open-framework Si (Si24) (Cmcm), -1% biaxial strain in the (010) plane | GFN1-xTB (tight binding) | mean atomic volume: 23.4 A^3/atom; vs experiment: unstrained Si (Fd-3m): volume 20.02 Å³/atom (298 K, diffraction)
HgF2 (mercury difluoride) (No. 62), +2% uniaxial strain along [100] | HSE06 | a: 6.000 angstrom | b-axis length: 3.750 angstrom | unit-cell edge length c: 7.346 angstrom | mass per unit volume: 9.590 g cm⁻³ | nearest-neighbor distance averaged over all atoms: 2.306 angstrom | minimum first-shell distance around F: 2.293 angstrom
SnPb7Si4 (No. 1) | r²SCAN+rVV10 | electronic density of states near the Fermi level (within about 0.4 eV): 0.362 states/eV per atom
Sb2Se2Te (No. 160), -3% uniaxial strain along [0001], other dimensions held | PET-OMat-S+D3(BJ) (machine-learned potential) (remark: without LO-TO splitting) | highest optical phonon frequency at Γ: 189 cm-1
BSi2Bi (I-42d) | SevenNet-0 (machine-learned potential) | formation energy per atom: 0.23 eV per atom
YNiCdSi2 (No. 119) | mBEEF | electronic density of states near the Fermi level (within about 0.2 eV): 0.226 states/eV per atom
K2NiF4-type Sr2VO4, +1.6% biaxial strain in the (100) plane | AM05 | net spin moment: 0.12 μ_B/atom
SrAuCuGe2 (No. 119) | GGA-PBEsol | formation energy per atom: -0.46 eV per atom
PdSe2 (P21/c), at 3 GPa | PET-OMat-S (machine-learned potential) | mean atomic volume: 20.4 A^3/atom; vs experiment: PdSe2 (Pbca) at ambient pressure: volume 21.20 Å³/atom (diffraction)
In3NP2 (Imm2) | GGA-PBEsol | Hill shear modulus: 35.41 GPa | VRH-averaged elastic modulus E: 92.81 GPa | isotropic Poisson ratio (VRH): 0.310 | calculated Vickers hardness (empirical relation): 5.348 GPa | vL (polycrystal): 4.891 km s⁻¹ | shear sound speed (polycrystalline): 2.565 km s⁻¹
ZrAl2 (zirconium dialuminide) (No. 191) | GGA-PBEsol | electronic density of states near the Fermi level (within about 0.2 eV): 0.403 states/eV per atom
ordered InTe0.5Se0.5 (No. 8) | r²SCAN+D3(BJ) | mass per unit volume: 5.495 g cm⁻³ | nearest-neighbor distance averaged over all atoms: 2.699 angstrom | a: 7.221 angstrom | b-axis length: 12.49 angstrom | unit-cell edge length c: 9.055 angstrom | β (conventional cell): 104.5 deg
CuPdNi2 (No. 10) | LDA (VWN) | net spin moment: 0.30 μ_B/atom
RuIn3 (No. 136), +1% biaxial strain in the (110) plane | r²SCAN | calculated direct band gap: 0.676 eV
Cu3TaS3Te (No. 160), +2.25% shear strain between [0001] and [1-100] | GW (G0W0 from HSE06) | calculated direct band gap: 3.312 eV
CSi5 (Imm2) | GGA-PBEsol | electronic density of states near the Fermi level (within about 0.2 eV): 0.081 states/eV per atom
A15 V3Au (No. 223), +0.8% biaxial strain in the (110) plane | r²SCAN | wavenumber of the lowest-lying optical phonon at the Brillouin zone centre (negative if imaginary): 81.60 cm-1
Cs2PdBr4 (cesium tetrabromopalladate) (No. 139) | rev-vdW-DF2 | mean atomic volume: 41.0 A^3/atom
Cs2Pb2I2Cl3Br (No. 38), +3.6% shear strain between [100] and [001] | SG4 | strain energy: 0.626 meV per atom | shear stress σs: 0.152 GPa
DyPtSi3 (No. 107) | GGA-PBEsol | formation energy per atom: -0.85 eV per atom
SrCu2SiS3Se (P1), +1.6% biaxial strain in the (001) plane | GGA-PBEsol | direction-averaged optical dielectric constant: 7.012 | isotropically averaged refractive index n(λ → ∞): 2.648
ZrRhAs (No. 216) | LDA | wavenumber of the lowest-lying optical phonon at the Brillouin zone centre (negative if imaginary): 199.1 cm-1
LuCdPO (No. 166) | r²SCAN+D3(BJ)-ATM | wavenumber of the lowest-lying optical phonon at the Brillouin zone centre (negative if imaginary): 74.23 cm-1
HfNiSi (No. 139) | MACE-MPA-0 (machine-learned potential) | compression modulus: 157 GPa
ordered Mg1.75Zn0.25Ge (No. 215) | SCAN | formation energy per atom: -0.25 eV per atom
NbMo2Cu (P4/mmm) | GGA-PBEsol | product of resistivity and electron mean free path, averaged over directions: 6.926 10⁻¹⁶ Ω m² | bulk resistivity × MFP, basal plane: 6.956 10⁻¹⁶ Ω m² | ρλ figure of merit for c-axis transport: 6.867 10⁻¹⁶ Ω m² | isotropic Poisson ratio (VRH): 0.416
K2LiIrCl6 (I4/m) | r²SCAN (remark: doubtful) | electron effective mass m*: 1.23 m0
BaLaS2F (P4/nmm), +1% biaxial strain in the (100) plane, other dimensions held | r²SCAN+D4 | strain energy: 2.014 meV per atom | mean in-plane stress σ∥ (positive = tensile): 1.219 GPa
BaAu3B2 (No. 191) | PET-MAD-S 1.6 (machine-learned potential) | Hill shear modulus: 32.65 GPa | VRH-averaged elastic modulus E: 89.75 GPa | elastic stiffness c11: 170.5 GPa | elastic stiffness c12: 99.29 GPa | elastic stiffness c13: 89.03 GPa | elastic stiffness c33: 177.4 GPa
ordered TaW0.5Mo0.5 (No. 99) | EAM (force field) | mean atomic volume: 16.8 A^3/atom
CaZrIr2Al (I-4m2) | HSE12s | compression modulus: 129 GPa
BeSe (P4/nmm), -0.5% uniaxial strain along [100] | LDA | mean atomic volume: 17.6 A^3/atom